Calculations on TiNbAlC (P-6m2) with SevenNet-l3i5 (machine-learned potential) yield a bulk modulus of 151 GPa. When TiNbAlC (alloy, P63/mmc) is measured, the bulk modulus is 183 GPa (synchrotron XRD in diamond anvil cell).

Calculations on InGa3As4 (P-4m2) with PET-OMAD-S (machine-learned potential) yield a formation energy of -0.27 eV per atom.

Calculations on cubic zinc selenide (uniaxial [111] strain of -2%) with Stillinger-Weber (force field) yield a volume of 22.6 Å³ per atom. In the lab, unstrained ZnSe (F-43m) shows a volume of 22.55 Å³/atom (diffraction).

Calculations on tetragonal PdO (P42/mmc) (at 10 GPa) with RPBE yield a volume of 12.5 Å³ per atom. Measurements on PdO (P42/mmc) at ambient pressure find a volume of 12.23 Å³/atom (diffraction).